Task: estimate the PET-OMat-S (machine-learned potential) result for CrMnP₂ [P-3m1] (remark: without LO-TO splitting).
Answer: highest phonon wavenumber at q = 0 (without LO–TO splitting) 403 cm-1

Task: estimate the r2SCAN result for Zr₂CN [P4/mmm] (+3% equibiaxial strain in (100)).
Answer: lowest zone-center optical phonon frequency (negative if imaginary) 194.1 cm-1

Q: What does PBE give for AlGaSe₃ [C2/m]?
A: The calculated E_g is 0.0 eV.

Task: estimate the PBE result for a sheet of WMo₃O₁₂.
Answer: average electron effective mass 0.35 mₑ

Q: What does PBEsol give for GaAl₄Sb₅ [Imm2] (+1.5% equibiaxial strain in (100))?
A: The average volume per atom is 30 Å³ per atom.

Q: What does PBEsol give for LiCuIBr [R3m]?
A: The average electron effective mass is 0.23 mₑ.

Q: What does PBE give for CuAlCr4S8 [F-43m] (at 9 GPa)?
A: The average volume per atom is 16 Å³ per atom.

Q: What does PBE give for Sn₃GeSi₂N₈ [Pm] (+1% equibiaxial strain in (100))?
A: The length of lattice vector a is 8.314 Å, the b-axis lattice constant is 3.239 Å, the cell length c is 8.477 Å, the theoretical density is 5.000 g cm⁻³, the avg. NN distance r_NN is 1.857 Å and the shortest Sn nearest-neighbour distance is 1.988 Å.

Task: estimate the r²SCAN+D3(BJ)-ATM result for Li4AsH [I41/a] (-2.25% uniaxial strain along [001], other dimensions held).
Answer: E_strain 1.859 meV/atom and uniaxial stress (+ tensile, − compressive) -1.821 GPa

Experiment gives unstrained BaTiO3 (Amm2) a highest zone-centre phonon of 532 cm⁻¹ (Raman scattering).
Task: estimate the PET-OMat-S (machine-learned potential) result for orthorhombic BaTiO₃ (-1.5% strain applied along the [010] axis) (remark: without LO-TO splitting).
Answer: highest phonon wavenumber at q = 0 (without LO–TO splitting) 549 cm-1

Task: estimate the LDA result for YTe [Fm-3m] (lattice parameters set to LaTe values) (remark: without LO-TO splitting).
Answer: highest phonon wavenumber at q = 0 (without LO–TO splitting) 125 cm-1

Task: estimate the PBEsol result for Sr2ZrSnO6 [I4/m] (+1.6% uniaxial strain along [001]).
Answer: average volume per atom 14 Å³ per atom

Q: What does PBE give for CrAl₃ [Pm-3m] (lattice parameters set to CrIr₃ values)?
A: The lowest zone-center optical phonon frequency (negative if imaginary) is 250.6 cm-1.

Task: estimate the PBEsol result for HfZrTiN₃ [P3m1] (+2.25% equibiaxial strain in (0001)).
Answer: average volume per atom 11 Å³ per atom

Task: estimate the PBEsol result for α-Ag₃VO₄ (+3% biaxial strain in (001), no Poisson relaxation).
Answer: calculated min. direct gap 1.277 eV

Task: estimate the PBEsol result for BaSrF4 [R-3m].
Answer: elastic tensor component C33 107.8 GPa, elastic tensor component C44 30.66 GPa, Voigt-Reuss-Hill Poisson ratio ν_VRH 0.314, isotropic aggregate V_P 4.729 km/s, polycrystalline transverse sound velocity 2.464 km/s and Debye characteristic temperature from elastic data 315.6 K

Q: What does AM05 give for Na3VAs2Cl2 [Fmm2] (at 1 GPa)?
A: The average volume per atom is 23 Å³ per atom.

Q: What does PBEsol give for Mg4GaSb [R-3m]?
A: The formation energy from the elements is -0.2 eV atom⁻¹.

Task: estimate the PBE result for In₃Ga₃N₄As₂ [P3m1].
Answer: length of lattice vector a 3.671 Å, cell length c 18.16 Å, theoretical density 5.951 g cm⁻³, avg. NN distance r_NN 2.195 Å, shortest As nearest-neighbour distance 2.366 Å and maximum first-shell As–neighbour separation r_max 2.523 Å

Q: What does RPBE give for SiGe [I-4m2] (remark: doubtful: it includes the strain energy of another functional's geometry)?
A: The formation energy from the elements is 0.4 eV atom⁻¹.

Task: estimate the LDA result for CoCu3 [R-3m].
Answer: average volume per atom 11 Å³ per atom

Q: What does Stillinger-Weber (force field) give for Hg₂Zn₃S₄Se [Imm2] (shear strain of +1.5% between the [100] and [010] directions)?
A: The E_strain is 0.288 meV/atom and the shear stress τ is 0.275 GPa.

Q: What does PBE0 give for Sc₃AlIn₂N₆ [P31m] (lattice parameters set to Ga₃AlIn₂N₆ values)?
A: The calculated E_g is 4.3 eV.

Task: estimate the PBE+U result for Cs2CoTi2O6 [C2221].
Answer: length of lattice vector a 7.199 Å, b-axis lattice constant 10.13 Å and cell length c 11.78 Å